Compound & Symmetry & Method & Result & observed \\
\hline
orthorhombic intermetallic Mo₂ReTc & Ama2 & r2SCAN & atomic volume 15.2 Å³ per atom & - \\
tetragonal LaBr₂ (lanthanum bromide) & I4/mmm & r2SCAN+rVV10 & heat of formation -2.06 eV per atom & - \\
Ca3Pt2AuAs3 & P-6m2 & r2SCAN+rVV10 & heat of formation -1.06 eV per atom & - \\
ScTcB2 & Pnma & r2SCAN & heat of formation -0.74 eV per atom & - \\
hexagonal Na₂Mo₃As₃ (sodium molybdenum arsenide) & P6̄m2 & PBEsol, quasi-harmonic to first order & mean linear thermal expansivity at 300 K calculated with the PBEsol functional 21.9 ×10⁻⁶ K⁻¹; thermodynamic Gruneisen parameter γth from PBEsol at T = 300 K 1.19; (∂P/∂T)_V at 300 K from PBEsol 2.26 MPa/K & - \\
tetragonal NaCuSe (sodium copper selenide) & P4/nmm & r2SCAN & atomic volume 18.7 Å³ per atom & volume = 19.11 Å³/atom (diffraction) \\
orthorhombic LaAl₃P₄ (lanthanum aluminum phosphide) & Ama2 & r2SCAN & heat of formation -0.72 eV per atom & - \\
pyrite-type MgSe₂ & - & r2SCAN & high-frequency dielectric constant 6.50 & - \\
tetragonal BaMn₂Sb₂ (barium manganese antimonide) & I4/mmm & r2SCAN & site magnetic moment (max.) 4.15 Bohr magnetons; magnetisation μ0M 0.00 T; ferromagnetic stabilization energy relative to the lowest competing magnetic order -307 meV per magnetic atom & ordered moment = 3.83 μB (tetragonal ThCr2Si2-type, single crystal, for Mn, 6 K, single-crystal neutron diffraction) \\
hexagonal AgTaS₂ (silver tantalum sulfide) & P6₃/mmc & PBEsol & resistivity anisotropy ρ_max/ρ_min 2.40; phonon-limited resistivity along the most conductive direction at 300 K 110.92 micro-ohm cm; ρ(300 K) for 8 nm × 8 nm wire 156.9 micro-ohm cm; Drude scattering time τ at 300 K 8.3 fs; PBEsol plasma energy 2.07 eV; electron-phonon resistivity at 77 K in the Ziman approximation 32.07 micro-ohm cm & - \\
hexagonal Sr₂CuZnSi₂ (strontium copper zinc silicide) & P6̄m2 & r2SCAN & D_calc 4.29 g/cc; decomposition energy ΔEd (compound minus competing phases) 6 meV atom⁻¹; electronic DOS g(EF) 0.23 per eV per atom & - \\
trigonal SrHg₂P₂ (strontium mercury phosphide) & P3̄m1 & r2SCAN+rVV10 & heat of formation -0.48 eV per atom & - \\